CoB (Pnma), -2.4% uniaxial strain parallel to [100] by DFT-LDA => V/N 7.3 Å³ per atom [experiment: unstrained CoB (Pnma): volume 7.86 Å³/atom (diffraction)]
TiAlCu2 (P4mm) by MACE-MPA-0 (machine-learned potential) => lowest Γ-point phonon frequency excluding acoustic modes (imaginary reported as negative) 153.6 1/cm
ordered Sn$_{0.5}$Ge$_{0.5}$Se (Pmc2$_{1}$), -1% uniaxial strain parallel to [100] by rev-vdW-DF2 (remark: doubtful: the k-points may have missed a band edge, or a crossing of bands) => conduction-band effective mass 0.24 m_e
Au$_{3}$Ag$_{5}$ (Pm), under uniaxial strain of +2% in the [100] direction, other dimensions fixed by GGA-PBEsol => N(E) within ~0.2 eV of E$_{F}$ 0.287 states/eV per atom, E(ε) − E(0) 3.514 meV per atom, uniaxial stress (tension positive) 3.275 GPa
Na2Cu2MoO6 (C2) by HSE06 hybrid DFT => calculated smallest valence-to-conduction band gap at the same k-point 3.105 eV, largest on-site spin moment 0.714 Bohr magnetons
L12 Ni3Pd (Pm-3m) by GGA-PBE (remark: doubtful) => mean magnitude of the group velocity on the Fermi surface 2.390 10⁵ m/s
PbSnO$_{3}$ (P4mm) by DFT-LDA => conduction-band effective mass 0.27 m_e
wurtzite InP (P63mc), +4.5% uniaxial strain along [0001], other dimensions held by GFN1-xTB (tight binding) => lowest Γ-point phonon frequency excluding acoustic modes (imaginary reported as negative) 53.11 1/cm
TaNb3O8 (Pmmm), +1.5% biaxial strain in the (001) plane, other dimensions held by r2SCAN meta-GGA => calculated band gap E$_{g}$ 0.00 eV
B2 CsCl, -0.5% (111) biaxial strain by revPBE+D3 => V/N 38.5 Å³ per atom [experiment: unstrained CsCl (Pm-3m): volume 35.04 Å³/atom (diffraction)]
CdZn$_{2}$Se$_{3}$ (P3m1) by HSE06@PBE => calculated smallest valence-to-conduction band gap at the same k-point 1.737 eV
TaNb2CN2 (C2), +2.4% biaxial strain in the (100) plane by DFT-LDA (remark: doubtful: the k-mesh, or the interpolation on it, may be too coarse) => N(E) within ~0.2 eV of E$_{F}$ 0.438 states/eV per atom
bcc Na by GGA-PBEsol => N(E) within ~0.2 eV of E$_{F}$ 0.460 states/eV per atom, mean magnitude of the group velocity on the Fermi surface 10.65 10⁵ m/s, ħω_p (directional average) 6.021 eV, ⟨ρλ⟩ (orientational average) 14.03 10⁻¹⁶ Ω m² [experiment: plasma energy 5.7 eV (Drude fit to optical data)]
ScInGa$_{2}$O$_{6}$ (R3) by GW (G0W0 from PBE) => calculated band gap E$_{g}$ 4.36 eV
AlP (Pa-3) by GGA-PBEsol (remark: without LO-TO splitting) => top zone-centre optical mode 425 1/cm
LiRuIn$_{2}$ (Fm-3m), +4.5% (110) biaxial strain, out-of-plane dimension fixed by GGA-PBEsol => lowest Γ-point phonon frequency excluding acoustic modes (imaginary reported as negative) 94.54 1/cm